With r2SCAN, we obtain for Na$_{2}$CdO$_{2}$ (Pnma, #62) a ΔH$_{f}$ of -1.33 eV/atom. With r2SCAN+D4, we obtain for NbTeICl$_{2}$ (P2/c, #13) a ΔH$_{f}$ of -1.03 eV/atom. Calculations on RbCo$_{2}$F$_{6}$ (Imma, #74) with r2SCAN+U yield a ΔH$_{f}$ of -2.46 eV/atom. Calculations on La$_{2}$CuAuSe$_{4}$ (P2/c, #13) with PBEsol yield a ΔH$_{f}$ of -1.31 eV/atom. With r2SCAN, we obtain for V$_{2}$O$_{5}$ (C2, #5) (without spin polarization) a ΔH$_{f}$ of -2.43 eV/atom. Measurements on V2O5 (Pmmn) find a formation enthalpy of -1550 kJ/mol (298 K, Kubaschewski thermochemical tables). Calculations on Y$_{4}$AsP$_{3}$ (R-3m, #166) with r2SCAN yield a ΔH$_{f}$ of -1.86 eV/atom. With HSE06, we obtain for T′-La$_{2}$CuO$_{4}$ a ΔH$_{f}$ of -2.73 eV/atom. Calculations on BaVO$_{3}$ (P4mm, #99) with r2SCAN+U yield a ΔH$_{f}$ of -2.86 eV/atom. With r2SCAN, we obtain for post-aragonite BaCO$_{3}$ a ΔH$_{f}$ of -2.40 eV/atom. Experiment gives BaCO3 (witherite, Pnma) a formation enthalpy of -1216.3 kJ/mol (298 K). Calculations on NaCu$_{3}$S$_{2}$ (C2/m, #12) with r2SCAN+rVV10 yield a ΔH$_{f}$ of -0.50 eV/atom. With r2SCAN, we obtain for Cs$_{2}$Ag$_{2}$F$_{9}$ (C2/m, #12) a ΔH$_{f}$ of -1.74 eV/atom. With PBE, we obtain for CrTiO$_{3}$ (R3c, #161) a ΔH$_{f}$ of -2.42 eV/atom. Calculations on Li$_{6}$UN$_{4}$ (P-42m, #111) (without spin polarization) with PBE yield a ΔH$_{f}$ of -0.55 eV/atom. With r2SCAN, we obtain for CdPd$_{2}$F$_{6}$ (P2$_{1}$/c, #14) a ΔH$_{f}$ of -1.75 eV/atom. Calculations on Rb5Sn2I3 (C2) with r2SCAN+rVV10 yield a ΔH$_{f}$ of -1.14 eV/atom. With r2SCAN, we obtain for CoTi$_{2}$S$_{4}$ (C2/m, #12) a ΔH$_{f}$ of -1.34 eV/atom. Calculations on Ti2VCo6Ge3 (I4/mmm) with r2SCAN yield a ΔH$_{f}$ of -0.42 eV/atom. Calculations on BiAsO4 (I41/a) with r2SCAN yield a ΔH$_{f}$ of -1.43 eV/atom. As measured, BiAsO4 (phase not stated) has a formation enthalpy of -795.21 kJ/mol, or -1.3736 eV/atom (298.15 K). Calculations on Tl$_{2}$CdSnTe$_{4}$ (I-42m, #121) with PBE yield a ΔH$_{f}$ of -0.31 eV/atom. With r2SCAN+rVV10, we obtain for LiEuF3 (P63/mmc) a ΔH$_{f}$ of -3.65 eV/atom. With PBE, we obtain for monoclinic V$_{6}$C$_{5}$ (C2/m, #12) a ΔH$_{f}$ of -0.57 eV/atom. With r2SCAN+rVV10, we obtain for stannite CuZn$_{2}$InSe$_{4}$ a ΔH$_{f}$ of -0.68 eV/atom. Calculations on CuAuS$_{4}$ (P2$_{1}$/m, #11) with r2SCAN+rVV10 yield a ΔH$_{f}$ of -0.11 eV/atom. With PBE, we obtain for Ca$_{2}$Hf$_{5}$O$_{12}$ (P1, #1) a ΔH$_{f}$ of -3.38 eV/atom. With r2SCAN, we obtain for BaSmCuS$_{3}$ (Cmcm, #63) a ΔH$_{f}$ of -1.97 eV/atom. Calculations on PbEu2SnTe4 (P4/mmm) with r2SCAN yield a ΔH$_{f}$ of -1.17 eV/atom. With r2SCAN, we obtain for Na2RhAs (Cmcm) a ΔH$_{f}$ of -0.33 eV/atom. Calculations on MnKO₂ (C2/m) with r2SCAN+U yield a ΔH$_{f}$ of -1.94 eV/atom. Calculations on EuTe (P6$_{3}$/mmc, #194) with r2SCAN+rVV10 yield a ΔH$_{f}$ of -1.90 eV/atom. As measured, EuTe (rock-salt, Fm-3m) has a formation enthalpy of -389.9 kJ/mol, or -2.021 eV/atom (298 K). Calculations on NaAu$_{3}$Se$_{2}$ (P-3m1, #164) with r2SCAN yield a ΔH$_{f}$ of -0.33 eV/atom. With r2SCAN, we obtain for Na$_{4}$Ca$_{4}$Al$_{7}$F$_{33}$ (I4/mmm, #139) a ΔH$_{f}$ of -3.82 eV/atom. Calculations on AgMn$_{2}$Te$_{4}$ (Fd-3m, #227) with PBE yield a ΔH$_{f}$ of -0.15 eV/atom.